First-principles data

Y2C electride (space group R-3m)
functional: DFT (r2SCAN)
unit-cell edge length a: 3.620 Å
c lattice constant: 18.387 Å
experimental value: a = 3.625, c = 17.964 Å (diffraction)

rhombohedral perovskite cesium trichlorogermanate
functional: rVV10
unit-cell edge length a: 7.526 Å
c lattice constant: 9.303 Å

zirconium silicon sulfide (space group P4/nmm)
functional: BEEF-vdW
unit-cell edge length a: 3.553 Å
c lattice constant: 8.181 Å
experimental value: a = 3.55, c = 8.07 Å (PbFCl type, X-ray diffraction)

Pr3Ga3Ge2O10S3 (space group P-62c)
functional: BEEF-vdW
unit-cell edge length a: 10.244 Å
c lattice constant: 7.479 Å

iridium(IV) selenide (space group Pnma)
functional: revPBE
unit-cell edge length a: 21.372 Å
unit cell dimension b: 3.816 Å
c lattice constant: 6.048 Å
experimental value: a = 20.94, b = 3.74, c = 5.93 Å (diffraction, on the paper's own axes)

Tl2Hg3S4 (space group C2/c)
functional: r2SCAN-L
unit-cell edge length a: 11.852 Å
unit cell dimension b: 6.776 Å
c lattice constant: 13.427 Å
lattice parameter β: 113.55 degrees

WOF4 (space group P-1)
functional: r2SCANh
unit-cell edge length a: 5.101 Å
unit cell dimension b: 8.667 Å
c lattice constant: 8.691 Å
unit cell angle ∠(b, c): 112.17 degrees
lattice parameter β: 93.43 degrees
unit-cell parameter γ: 93.70 degrees

Cs2CdGe3Se8 (space group P212121)
functional: rev-vdW-DF2
unit-cell edge length a: 7.727 Å
unit cell dimension b: 12.524 Å
c lattice constant: 17.980 Å
experimental value: a = 7.705, b = 12.682, c = 17.821 Å (293 K, diffraction, on the paper's own axes)

Sm2Ti2O5S2 (space group I4/mmm)
functional: BEEF-vdW
unit-cell edge length a: 3.839 Å
c lattice constant: 23.416 Å
experimental value: a = 3.819, c = 22.964 Å (diffraction)

K2PdSe10 (space group Pbam)
functional: r2SCAN+D3
unit-cell edge length a: 8.327 Å
unit cell dimension b: 16.494 Å
c lattice constant: 10.990 Å

bcc molybdenum
functional: DFT (r2SCAN)
unit-cell edge length a: 3.151 Å
experimental value: a = 3.14 Å (bcc, 298 K)

sodium triborate (space group P21/c)
functional: DFT (r2SCAN)
unit-cell edge length a: 8.921 Å
unit cell dimension b: 11.084 Å
c lattice constant: 12.066 Å
lattice parameter β: 90.32 degrees